C6H8AgBrN2 (P21/c): calculated and measured properties

Volume
- calculated, r²SCAN+rVV10: 10.7 Å³/atom
- expt.: 11.34 Å³/atom (293 K, diffraction)